Simulation summary

Within PBE+U, EuPtCd intermetallic (Pnma) is found to have a largest on-site spin moment of 6.730 μ_B. the copper manganese vanadium oxide Cu$_{2}$MnV$_{3}$O$_{8}$ (P31c) was studied in r2SCAN, where its largest on-site spin moment equals 4.430 μ_B. A two-dimensional structure of manganese bismuth telluride MnBi$_{2}$Te$_{4}$ was studied in TPSS, where its largest on-site spin moment equals 4.229 μ_B. Experimentally, BaMnF4 (Cmc21) has an ordered moment of 4.8 μB (for Mn, neutron diffraction). barium manganese fluoride (BaMnF$_{4}$) (Cmc2$_{1}$) (spins ferromagnetic) was studied in LAK, where its largest on-site spin moment equals 4.606 μ_B. Nb$_{3}$Fe$_{8}$Ga intermetallic (P3m1) was studied in PBE, where its largest on-site spin moment equals 1.530 μ_B. the chromium iron nickel oxide CrFeNi$_{4}$O$_{8}$ (C2/m) was studied in PBE+U, where its largest on-site spin moment equals 4.240 μ_B. the barium lead osmium oxide Ba$_{2}$PbOsO$_{6}$ (Fm$\bar{3}$m) (at 3 GPa) was studied in HSE03, where its largest on-site spin moment equals 0.997 μ_B. Fe2NiAs2O8 (P21/c) was studied in r2SCAN, where its largest on-site spin moment equals 3.650 μ_B. Within r2SCAN, Ni$_{3}$SO$_{6}$ (R3) (remark: not the ground state) is found to have a largest on-site spin moment of 1.637 μ_B. the barium manganese cobalt oxide Ba$_{4}$MnCoO$_{6}$ (Cc) was studied in r2SCAN, where its largest on-site spin moment equals 4.260 μ_B. Within HSEsol, the tungsten rhenium selenide WReSe$_{4}$ (P$\bar{6}$m2) (at 2 GPa) is found to have a largest on-site spin moment of 0.714 μ_B. CaMnSiO$_{5}$ (C2/c) was studied in PBE+U, where its largest on-site spin moment equals 3.080 μ_B. the titanium vanadium oxide TiVO$_{4}$ (Cm) was studied in revTPSS, where its largest on-site spin moment equals 1.003 μ_B. the magnesium cadmium manganese oxide MgCd$_{3}$MnO$_{6}$ (R$\bar{3}$c) was studied in PBE+U, where its largest on-site spin moment equals 3.120 μ_B. Within PBE, Mn$_{4}$Te$_{3}$Se (R$\bar{3}$m) (-0.75% uniaxial strain along [0001]) is found to have a largest on-site spin moment of 4.410 μ_B. Within r2SCAN, a two-dimensional structure of GeCrTe$_{3}$ is found to have a largest on-site spin moment of 3.028 μ_B. Within PBE+U, the copper iron niobium oxide CuFeNbO$_{4}$ (P4$_{3}$22) is found to have a largest on-site spin moment of 3.720 μ_B. In experiments on unstrained KCrF3 (monoclinic perovskite (I112/m), C2/m), the ordered moment is 3.34 μB (for Cr, 10 K, neutron powder diffraction). monoclinic potassium chromium trifluoride (-0.8% biaxial strain in the (001) plane) was studied in PBE, where its largest on-site spin moment equals 3.702 μ_B, its elastic strain energy equals 0.734 meV atom⁻¹ and its average of the two in-plane principal stresses (tension taken as positive) equals -0.730 GPa. SrFe3V4O12 (C2/m) was studied in r2SCAN, where its largest on-site spin moment equals 3.700 μ_B. the scandium iron nickel silicide ScFeNiSi$_{3}$ (I4/mmm) was studied in PBE, where its largest on-site spin moment equals 0.000 μ_B. Within PBE, the tungsten cobalt phosphide W$_{2}$Co$_{3}$P (P6$_{3}$/mmc) is found to have a largest on-site spin moment of 0.000 μ_B. In experiments on Pb2FeTaO6 (alloy, R3m), the ordered moment is 3.08 μB (for Fe, 10 K, neutron powder diffraction). Within r²SCAN0, lead iron tantalate (Pb$_{2}$FeTaO$_{6}$) (Fm$\bar{3}$m) is found to have a largest on-site spin moment of 4.315 μ_B. Within PBE+U, NiAs$_{2}$V$_{2}$O$_{8}$ (P2$_{1}$/c) is found to have a largest on-site spin moment of 2.700 μ_B. Within PBE+U, the manganese nickel vanadium oxide Mn$_{3}$NiV$_{8}$O$_{16}$ (Cm) is found to have a largest on-site spin moment of 4.570 μ_B.